Calculated properties

Q: What does PBEsol give for Ti3Mo4 in R-3m?
A: The room-temperature resistivity is 35 micro-ohm cm.

Task: estimate the PBEsol+DMFT result for ScNbMoGa in P4mm.
Answer: largest local d moment surviving at long times in the paramagnet 0.104 μB, largest instantaneous d-shell magnetic moment 1.736 μB and mass enhancement m*/m 1.085

Q: What does MACE-MPA-0 (machine-learned potential) give for BaPtSb2 in P2/m?
A: The softest optical mode frequency at q = 0 (negative if unstable) is 65.63 1/cm.

Task: estimate the optB88-vdW result for AgCu in P63/mmc (remark: without LO-TO splitting).
Answer: maximum zone-center phonon frequency (no LO-TO splitting) 284 1/cm

Task: estimate the r²SCAN result for MgHfNiPd in Cmm2.
Answer: DOS within ~0.4 eV of EF 0.550 states/eV per atom, highest Γ-point phonon frequency of the simulation cell 281.8 1/cm and energy relative to the composition-weighted average of MgHfPd2 and MgHfNi2 in their P4/mmm forms 11.43 meV/atom

Task: estimate the SevenNet-l3i5 (machine-learned potential) result for Pb6S5Se in C2/m.
Answer: heat of formation -0.5 eV atom⁻¹

Q: What does PBEsol give for TlCu3S2 in P-3m1 (remark: doubtful: two programs disagree under PBEsol)?
A: The softest optical mode frequency at q = 0 (negative if unstable) is 42.16 1/cm.

Task: estimate the SevenNet-0+D3(BJ) (machine-learned potential) result for La3Au3BiSbPH3 in R3.
Answer: compression modulus 70 GPa

Task: estimate the r2SCAN+rVV10 result for BaIrAsO6 in P312.
Answer: heat of formation -1.7 eV atom⁻¹

In experiments on unstrained K2CdSnS4 (monoclinic), the band gap is 2.2 eV.
Q: What does RS-DDH give for K2CdSnS4 in C2 (+1.6% uniaxial strain along [010])?
A: The calculated band gap Eg is 3.6 eV.

Q: What does PET-OMAD-S (machine-learned potential) give for RuPdZn2 in P4/mmm?
A: The softest optical mode frequency at q = 0 (negative if unstable) is 68.34 1/cm.

Experimentally, Ba2Tl2O5 (Pnma) has a volume of 18.17 Å³/atom (diffraction).
Q: What does PBEsol give for Ba2Tl2O5 in Ima2?
A: The mean atomic volume is 18 Å³ per atom.

Task: estimate the PET-OMAD-S (machine-learned potential) result for La2Se3 (dilanthanum triselenide) in R-3c.
Answer: mean atomic volume 33 Å³ per atom

Task: estimate the DD-RSH-CAM result for Be2SiCN4 in I212121.
Answer: calculated band gap Eg 6.0 eV

Task: estimate the PET-MAD-S 1.6 (machine-learned potential) result for ordered BeCd0.25Zn0.75S2 in P3m1 (remark: without LO-TO splitting).
Answer: maximum zone-center phonon frequency (no LO-TO splitting) 659 1/cm

Task: estimate the optB88-vdW result for Nb3VGa2C2 in P3m1.
Answer: DOS within ~0.2 eV of EF 0.496 states/eV per atom